GeSe2 (I-42d): theory against experiment

### Lattice constant c
| source | value | notes |
|---|---|---|
| HSE06 | 9.521 Å | calculated |
| PBE | 9.648 Å | calculated |
| r2SCAN | 9.535 Å | calculated |
| measured | 9.691 Å | powder X-ray diffraction |

### Lattice constant a
| source | value | notes |
|---|---|---|
| r2SCAN | 5.957 Å | calculated |
| HSE06 | 6.011 Å | calculated |
| PBE | 6.056 Å | calculated |
| measured | 5.731 Å | powder X-ray diffraction |